FePO$_{4}$ (Cmcm) by PET-OMat-S (machine-learned potential) => cell volume per atom 11.2 Å3/atom [observed: FePO4 (P3121): volume = 13.66 Å³/atom (293 K, diffraction)]
ZrW$_{2}$N$_{3}$ (P$\bar{3}$m1) by PBEsol => formation energy per atom -0.65 eV/atom